PBEsol run on FeSi-type RuSi (P213) finished: unit cell dimension a = 4.690 Å, ρ = 8.315 g/cm³, nearest-neighbor distance averaged over all atoms = 2.380 Å, separation of the closest pair of atoms = 2.380 Å [observed: a = 4.703 Å (FeSi type), density = 8.3 g/cm³ (cubic, T^4)]
PBE run on trigonal Al2 Ga3 In1 N6 (P3m1), Cd dopant on an Al site (Cd_Al) (site 2 of 2), 1 in 6 (remark: doubtful: it includes the strain energy of another functional's geometry) finished: substitution energy = 5.0 eV
PBEsol run on orthorhombic Hf1 O4 W1 (Pmmm), (010) slab, 17.1 Å film finished: surface energy σ = 1.2 J m-2
rev-vdW-DF2 run on rhombohedral Sb₂S₃ (diantimony trisulfide) (R3̄m), As dopant on a S site (As_S) (3-fold site), 1 in 21 finished: substitution energy = 1.1 eV
r2SCAN run on Hf₂CSn MAX phase (P6₃/mmc), N dopant on a C site (N_C), 1 in 8 finished: unit cell dimension a = 3.309 Å, lattice parameter c = 14.46 Å, mean dopant-site bond length (CN = 6) = 2.270 Å, atomic volume change ΔΩ/Ω0 = -0.758 %
PBEsol run on FeBr₂ (iron dibromide), Cu dopant on a Fe site (Cu_Fe) in a sheet, 14.3% Cu finished: density of states N(E) averaged over approximately EF ± 0.4 eV = 0.853 states/eV per atom, electron spin polarization in an energy window around EF = -88.85 %, net spin magnetic moment per cell = 25 μB, maximum local spin moment = 3.415 μB
PBEsol run on orthorhombic Cd1 F8 Mg3 (Pmmm), neutral interstitial H atom (Hᵢ), 36-atom cell finished: maximum host-atom displacement Δr_max = 0.680 Å
HSE06 run on wurtzite boron nitride, (112̄0) slab, 6.4 Å film finished: computed min. direct gap = 5.477 eV [observed: BN (hexagonal (h-BN), P63/mmc): smallest direct gap = 6.45 eV (film, doped, 300 K, photocurrent excitation spectroscopy)]
r2SCAN+rVV10 run on K2Se3 (Cmc21), (110) surface, 17.9 Å film finished: computed bandgap energy = 1.1 eV
PBE run on 2H-carborundum finished: unit cell dimension a = 3.091 Å, lattice parameter c = 5.072 Å [observed: a = 3.081, c = 5.039 Å (α, wurtzite)]
optB88-vdW run on α-quartz germanium(IV) oxide (P3₂21), (0001) slab, 7.6 Å film finished: E_vac − E_VBM = 8.5 eV
r2SCAN run on monoclinic As1 Ga2 In4 P3 Sb2 (Cm) (remark: doubtful: it includes the strain energy of another functional's geometry) finished: alloy formation enthalpy from the Cm parent compounds In₄Ga₂P₃Sb₃ and In₄Ga₂P₃As₃ = 10.62 meV atom⁻¹
PBEsol run on TaWO4 (Cmmm), (100) surface, 10.5 Å film finished: work function φ = 4.3 eV
SevenNet-l3i5 (machine-learned potential) run on MnCuZn2 (P4/mmm), (110) surface, 3.8 Å film finished: surface energy σ = 1.3 J m-2
GLLB-SC run on orthorhombic Al1 Ga1 N2 (C222), under -0.5% of biaxial strain in the (110) plane ({100} on the underlying cubic axes) finished: computed maximum gap around the Fermi energy = 4.299 eV, computed energy separation between the highest filled and lowest empty states = 4.299 eV
LAK run on Bi₂S₃ (bismuth sulphide), P dopant on a S site (P_S) (3-fold site) in a sheet, 16.7% P (remark: doubtful) finished: work function φ = 6.6 eV
HSE06@PBE run on GaAlO3 (R32) finished: computed maximum gap around the Fermi energy = 5.981 eV, computed energy separation between the highest filled and lowest empty states = 5.981 eV [observed: GaAlO3 (alloy, R-3c): band gap = 6.45 eV (film, XPS energy-loss onset)]
PBEsol run on tetragonal Ir1 La1 Si3 (I4mm), (100) slab, 8.5 Å film finished: nearest-neighbor distance averaged over all atoms = 2.511 Å, height difference between the highest and lowest nuclei in the film = 6.438 Å, separation of the closest pair of atoms = 2.304 Å
r2SCAN+rVV10 run on ilmenite nickel titanium trioxide (remark: not the ground state) finished: maximum local spin moment = 1.627 μB [observed: ordered moment = 2.25 μB (ilmenite, for Ni)]
revTPSS run on Sc2In2AlGa3O12 (R3) finished: directionally averaged hole effective mass (harmonic mean) = 4.535 m₀
PBE run on tetragonal Ga2 Zr3 (P4/mbm) finished: formation energy per atom = -0.5 eV atom⁻¹
PBE+D3(BJ) run on hexagonal Mo1 S4 Zr1 (P6̄m2), As dopant on a S site (As_S) (next to 3 Zr), 1 in 16 finished: unit cell dimension a = 3.315 Å, lattice parameter c = 12.17 Å, mean dopant-site bond length (CN = 3) = 2.771 Å, atomic volume change ΔΩ/Ω0 = -0.034 %
LDA run on tetragonal Ag1 Li1 (P4/mmm) finished: direction-averaged ωp = 7.986 eV, ωp (basal plane) = 8.003 eV, ħω_p,c = 7.953 eV, ρ0λ averaged over transport directions = 8.876 10⁻¹⁶ Ω m², product of resistivity and electron mean free path in the ab plane = 8.865 10⁻¹⁶ Ω m², ρλ figure of merit for c-axis transport = 8.899 10⁻¹⁶ Ω m²
PBEsol run on InGa4Al3Sb6As2 (Pm) finished: ρ = 5.048 g/cm³, nearest-neighbor distance averaged over all atoms = 2.571 Å, unit cell dimension a = 7.430 Å, unit-cell parameter b = 4.287 Å, lattice parameter c = 14.22 Å, angle between the a and c axes of the conventional cell = 100.2 deg
RPBE run on orthorhombic Al2 In1 N3 (Cmc2₁), C dopant on a N site (C_N) (3-fold site), 16.7% C finished: net spin magnetic moment per cell = 1 μB, maximum local spin moment = 0.529 μB
PBE+D4 run on rhombohedral Sb2 Se1 Te2 (R3m), free-standing 2D crystal, 2 layers finished: cleaving energy = 0.5 J m-2
PBE run on tetragonal HfTiO₄ (hafnium titanate) (P4̄2₁m), (001) slab, 18.5 Å film (remark: doubtful: it includes the strain energy of another functional's geometry) finished: surface energy σ = 1.8 J m-2
r2SCAN run on In4GaP5 (R3m), (11-20) surface, 8.2 Å film finished: electron affinity χ = 3.8 eV
SevenNet-l3i5 (machine-learned potential) run on monoclinic Ga1 In1 Se1 Te1 (P2/m) finished: atomic volume = 27 Å³/atom
LAK run on monoclinic Ge5 N8 Si1 (Pm), Bi dopant on a Ge site (Bi_Ge) (site 1 of 5), 1 in 10 finished: computed maximum gap around the Fermi energy = 0.668 eV, computed energy separation between the highest filled and lowest empty states = 0.104 eV
PBEsol run on orthorhombic Al1 Ga1 P2 Pt10 (Pmmm) finished: density of states N(E) averaged over approximately EF ± 0.4 eV = 0.206 states/eV per atom
HSE06@PBE run on BiSb3Se4Te2, neutral Se vacancy (site 3 of 4) in a sheet, 20-atom cell finished: E_vac − E_VBM = 5.1 eV